Simulation summary

With SevenNet-l3i5 (machine-learned potential), we obtain for TiIrAl4 (Cmmm) (remark: without LO-TO splitting) a highest phonon wavenumber at q = 0 (without LO–TO splitting) of 397 cm-1.
With r2SCAN, we obtain for La3N2Se (No. 12) a density of states within about 0.4 eV of the Fermi energy of 0.248 states/eV per atom and a highest Γ-point phonon frequency of the simulation cell of 368.5 cm-1.
Calculations on CdBeZn2O4 (No. 121) with SevenNet-l3i5 (machine-learned potential) yield a volume per atom of 12 Å³ per atom.
With HSE06, we obtain for MoWC2 (No. 2) a density of states within about 0.4 eV of the Fermi energy of 0.373 states/eV per atom, a highest Γ-point phonon frequency of the simulation cell of 678.6 cm-1 and a formation energy referenced to the Cmcm phases of WC and MoC of -3.747 meV/atom.
Calculations on Ca2AuGa3 (Cm) with HSE06 yield a volume per atom of 22 Å³ per atom.
Calculations on HfTi2SiC4 (P3m1) (+0.8% biaxial strain in the (0001) plane) with r2SCAN yield a frequency of the lowest Γ-point optical mode (negative values denote imaginary frequencies) of 80.81 cm-1.
With BLYP, we obtain for VIr3 (No. 59) (remark: doubtful: it includes the strain energy of another functional's geometry) a structural energy difference relative to the P63/mmc form of 48.62 meV/atom.
Calculations on Mg2CoSn (No. 194) with SevenNet-0 (machine-learned potential) yield a c44 of 39.00 GPa, a ν_VRH of 0.342, a longitudinal wave speed c_L in a polycrystal of 5.053 km s⁻¹, a S-wave velocity of the polycrystalline material of 2.476 km s⁻¹ and a Debye characteristic temperature from elastic data of 314.9 K.
With HSE06, we obtain for Cs2H2S (No. 15) a calculated electronic band gap of 3.6 eV.
Calculations on β-TiBr3 (pressure: 3 GPa) with rVV10 yield a volume per atom of 25 Å³ per atom. Measurements on TiBr3 (R-3) at ambient pressure find a volume of 28.21 Å³/atom (diffraction).
Calculations on Ta3NbW4 (No. 123) with LAK yield a formation enthalpy of 0.0 eV per atom.
Calculations on AlB2-type MgB2 with PBEsol yield a volume per atom of 9 Å³ per atom. In experiments on it, the volume is 9.68 Å³/atom (diffraction).